DFT results

Calculations on CoPdNi2 (R-3m) with SevenNet-l3i5 (machine-learned potential) yield an elastic constant C44 of 70.34 GPa, a Poisson's ratio (Hill average) of 0.365, a longitudinal speed of sound in a polycrystal of 6.293 km/s, a transverse speed of sound in a polycrystal of 2.902 km/s and an elastic Debye temperature of 424.3 K.
Calculations on V2Cr2GaSnC2 (P-3m1) (2 + 2 superlattice) with PET-OMat-S (machine-learned potential) yield an elastic constant C44 of 75.55 GPa, a Poisson's ratio (Hill average) of 0.261, a longitudinal speed of sound in a polycrystal of 5.988 km/s, a transverse speed of sound in a polycrystal of 3.406 km/s and an elastic Debye temperature of 486.2 K.
With MACE-MPA-0 (machine-learned potential), we obtain for sodium aluminum telluride (NaAlTe2) (P-3m1, no. 164) an elastic constant C44 of 14.65 GPa, a highest zone-centre vibration of the computed cell of 249.0 cm⁻¹, a Poisson's ratio (Hill average) of 0.266, a longitudinal speed of sound in a polycrystal of 3.467 km/s, a transverse speed of sound in a polycrystal of 1.959 km/s and an elastic Debye temperature of 215.6 K.
Calculations on CuInSe2 (P-4m2) with r²SCAN yield an elastic constant C44 of 32.21 GPa, a Poisson's ratio (Hill average) of 0.333, a longitudinal speed of sound in a polycrystal of 4.045 km/s, a transverse speed of sound in a polycrystal of 2.026 km/s and an elastic Debye temperature of 232.7 K. When CuInSe2 (I-42d) is measured, the Poisson's ratio is 0.35 (polycrystal, 295 K, from pulse-echo speeds of sound) and the transverse speed of sound is 1.982 km/s (polycrystal, 295 K, ultrasonic pulse-echo). When CuInSe2 (chalcopyrite, I-42d) is measured, the Debye temperature is 218 K. When CuInSe2 (diamond-like, I-42d) is measured, the longitudinal speed of sound is 3.77 km/s (literature experiment).
With GGA-PBEsol, we obtain for SnSiO4 (I-4m2, no. 119) an elastic constant C44 of 68.07 GPa, a highest zone-centre vibration of the computed cell of 847.4 cm⁻¹, a Poisson's ratio (Hill average) of 0.332, a longitudinal speed of sound in a polycrystal of 7.355 km/s, a transverse speed of sound in a polycrystal of 3.689 km/s and an elastic Debye temperature of 550.9 K.
Calculations on platinum nickel germanide (PtNiGe) (P4/nmm, no. 129) with PET-OMat-S (machine-learned potential) yield an elastic constant C44 of 12.72 GPa, a highest zone-centre vibration of the computed cell of 274.5 cm⁻¹, a Poisson's ratio (Hill average) of 0.425, a longitudinal speed of sound in a polycrystal of 4.131 km/s, a transverse speed of sound in a polycrystal of 1.491 km/s and an elastic Debye temperature of 209.6 K.
Calculations on Y2Co3RuSi4 (P-4m2) with PET-OMat-S (machine-learned potential) yield an elastic constant C44 of 93.33 GPa, a highest zone-centre vibration of the computed cell of 437.4 cm⁻¹, a Poisson's ratio (Hill average) of 0.251, a longitudinal speed of sound in a polycrystal of 6.445 km/s, a transverse speed of sound in a polycrystal of 3.716 km/s and an elastic Debye temperature of 495.5 K.
Calculations on gold indium antimonide (AuIn4Sb) (R-3m, no. 166) with PET-OMat-S (machine-learned potential) yield an elastic constant C44 of 4.47 GPa, a Poisson's ratio (Hill average) of 0.424, a longitudinal speed of sound in a polycrystal of 2.535 km/s, a transverse speed of sound in a polycrystal of 0.920 km/s and an elastic Debye temperature of 101.5 K.
Calculations on CuYMgAsP (P3m1, no. 156) (1 + 1 superlattice) with GGA-PBEsol yield an elastic constant C44 of 47.05 GPa, a highest zone-centre vibration of the computed cell of 342.6 cm⁻¹, a Poisson's ratio (Hill average) of 0.259, a longitudinal speed of sound in a polycrystal of 5.537 km/s, a transverse speed of sound in a polycrystal of 3.159 km/s and an elastic Debye temperature of 390.4 K.
With PET-OMAD-S (machine-learned potential), we obtain for cesium rubidium cadmium antimonide (CsRbCd2Sb2) (P4mm, no. 99) an elastic constant C44 of 10.20 GPa, a highest zone-centre vibration of the computed cell of 136.1 cm⁻¹, a Poisson's ratio (Hill average) of 0.245, a longitudinal speed of sound in a polycrystal of 2.506 km/s, a transverse speed of sound in a polycrystal of 1.456 km/s and an elastic Debye temperature of 148.1 K.
Calculations on indium bismuth selenide (InBiSe2) (R-3m, no. 166) with N12 yield an elastic constant C44 of 28.37 GPa, a Poisson's ratio (Hill average) of 0.260, a longitudinal speed of sound in a polycrystal of 3.013 km/s, a transverse speed of sound in a polycrystal of 1.717 km/s and an elastic Debye temperature of 186.2 K.
Calculations on lithium niobate-type magnesium titanate with SevenNet-l3i5 (machine-learned potential) yield an elastic constant C44 of 54.06 GPa, a Poisson's ratio (Hill average) of 0.315, a longitudinal speed of sound in a polycrystal of 7.976 km/s, a transverse speed of sound in a polycrystal of 4.147 km/s and an elastic Debye temperature of 630.3 K. Experimentally, MgTiO3 (R-3) has a Debye temperature of 687 K (from elastic constants, from the density and sound velocities measured by Liebermann). Experimentally, MgTiO3 (ilmenite structure, R-3) has a longitudinal speed of sound of 8.38 km/s (polycrystal) and a transverse speed of sound of 4.49 km/s (polycrystal).